Cu2CaO3 (space group #59), under uniaxial strain of +3% in the [100] direction, other dimensions fixed
functional: HISS
computed VBM–CBM gap: 0.00 eV

C10H12P2O4 (space group #2)
functional: rVV10
me*: 1.64 m₀

Ga2NP (space group R3m), at 8 GPa
functional: PBEsol
volume per atom: 14.6 Å³/atom

SnZn3SeTe3 (space group #160)
functional: r²SCAN
volume per atom: 24.2 Å³/atom

Cu2BaSi (space group #160)
functional: HSE06
volume per atom: 22.1 Å³/atom

VTlN2 (space group #227)
functional: SG4
volume per atom: 17.1 Å³/atom

CuSbS (space group Pmn21)
functional: r2SCAN-L
near-Fermi-level density of states (DOS, window half-width ≈ 0.2 eV): 0.360 states/eV per atom

lanthanum metal (La) (space group #176)
functional: PBEsol
volume per atom: 34.5 Å³/atom
experimental value: La (Fm-3m): volume 37.30 Å³/atom (diffraction)

mu-Ni7Nb6
functional: PBEsol
near-Fermi-level density of states (DOS, window half-width ≈ 0.4 eV): 1.105 states/eV per atom

GeI3 (space group R-3)
functional: evGW0@r2SCAN
computed VBM–CBM gap: 4.18 eV

Mg3Cu4Al (space group I4/mmm)
functional: PET-MAD-S 1.6 (machine-learned potential)
E_f: -0.14 eV atom⁻¹

VCrB2 (space group Amm2), +1.5% biaxial strain in the (001) plane
functional: r²SCAN
longest Cr–neighbour distance in the first coordination sphere: 2.280 Å
out-of-plane strain ε⊥ for the (001) orientation: -0.653 %

As2Sb2S3Te3 (space group #10)
functional: optB88-vdW
remark: doubtful: it includes the strain energy of another functional's geometry
E_f: -0.10 eV atom⁻¹

C16H16N2Te4 (space group #2)
functional: r²SCAN
remark: doubtful
reciprocal of the direction-averaged inverse hole effective mass: 1.629 m₀

AlPt2Pd (space group #123)
functional: PBEsol
remark: without LO-TO splitting
highest phonon wavenumber at q = 0 (without LO–TO splitting): 238 1/cm

PbCdF4 (space group P4/mmm)
functional: PBEsol
volume per atom: 14.8 Å³/atom